{"compound": "MgHf2Pd9", "space_group": "P4/mmm", "system": "neutral Pd vacancy (site 4 of 4), 24-atom cell, from the pure elements", "method": "r2SCAN+SOC", "remark": "doubtful: it includes the strain energy of another functional's geometry", "defect formation enthalpy ΔHf [eV]": 1.81}
{"compound": "(10-10)-oriented Hf6AlAs2 surface", "space_group": "P-62m", "system": "18.8 Å thick film", "method": "r²SCAN", "work function φ [eV]": 3.70}
{"compound": "(100)-oriented Cu3InSe4 surface", "space_group": "I-42m", "system": "11.2 Å thick film", "method": "r2SCAN+D4", "density of states within about 0.2 eV of the Fermi energy [states/eV per atom]": 0.568}
{"compound": "chalcopyrite ZnSnAs2", "system": "manganese incorporated on the tin sublattice (Mn_{Sn}), 1 of 10 replaced", "method": "r²SCAN", "remark": "doubtful: the moment doesn't fit the electron count, so bands are partly filled on this k-mesh", "total spin moment per cell [Bohr magnetons]": 3.154, "largest local magnetic moment (spin contribution) [Bohr magnetons]": 3.600}
{"compound": "CoPtCuAl5", "space_group": "P4mm", "system": "(110) surface, 10.0 Å film", "method": "HSE12s", "remark": "doubtful", "work function φ [eV]": 4.67}
{"compound": "MgCdZn2Se4", "space_group": "I-42m", "system": "S substituting for Se, 1 in 16", "method": "evGW0@r2SCAN", "theoretical maximum bandgap in the neighbourhood of the Fermi energy [eV]": 2.591, "theoretical highest occupied to lowest unoccupied eigenvalue gap [eV]": 2.591}
{"compound": "ordered Mg0.25Cd0.5Zn0.25Se", "space_group": "P-42m", "system": "neutral antisite magnesium on the zinc sublattice (Mg_{Zn}), 32 atoms per supercell", "method": "HSE", "theoretical maximum bandgap in the neighbourhood of the Fermi energy [eV]": 2.210, "theoretical highest occupied to lowest unoccupied eigenvalue gap [eV]": 2.210}
{"compound": "Y2ScAlO6", "space_group": "R-3", "system": "lead incorporated on the scandium sublattice (Pb_{Sc}), 1 of 4 replaced", "method": "PBEsol+U", "total spin moment per cell [Bohr magnetons]": 1, "largest local magnetic moment (spin contribution) [Bohr magnetons]": 0.244}
{"compound": "NbAuAl", "space_group": "P-6m2", "system": "germanium incorporated on the aluminum sublattice (Ge_{Al}), 1 of 12 replaced", "method": "r2SCAN+SOC", "density of states within about 0.4 eV of the Fermi energy [states/eV per atom]": 0.596}
{"compound": "K6H4ClF", "space_group": "C2/m", "method": "r²SCAN", "Debye temperature (elastic) [K]": 292.0}
{"compound": "Cu2SnS3", "system": "(010) film, about 11 Å thick (on the ordered crystal's own axes), with O for the outermost S", "method": "r²SCAN", "work function φ [eV]": 4.53}
{"compound": "(100)-oriented WZnAl2 surface", "space_group": "I-4m2", "system": "5.5 Å thick film", "method": "r2SCAN+D3(BJ)", "work function φ [eV]": 4.43}
{"compound": "ZnN2O6", "space_group": "Pa-3", "system": "neutral oxygen vacancy (V_{O}), 36-atom simulation cell, with respect to the elemental phases", "method": "r²SCAN", "defect formation enthalpy ΔHf [eV]": 1.28}
{"compound": "ordered Zr0.5Ti0.5N", "space_group": "P4mm", "system": "molybdenum incorporated on the zirconium sublattice (Mo_{Zr}) (site 4 of 4), 12.5% Mo substitution", "method": "LDA", "density of states within about 0.4 eV of the Fermi energy [states/eV per atom]": 0.431}
{"compound": "ordered CuAlS1.5Te0.5", "space_group": "C2", "system": "antimony incorporated on the tellurium sublattice (Sb_{Te}), 1 of 4 replaced", "method": "r2SCAN+D3(BJ)", "substitutional energy [eV]": 1.59}
{"compound": "Ni3Fe", "space_group": "Cm", "method": "r2SCAN+rVV10", "density of states within about 0.4 eV of the Fermi energy [states/eV per atom]": 0.861, "DOS spin polarization near EF [%]": -66.96, "largest local magnetic moment (spin contribution) [Bohr magnetons]": 3.052, "experiment": "Ni3Fe (Pm-3m): ordered moment 2.97 μB (for Fe, neutron diffraction)"}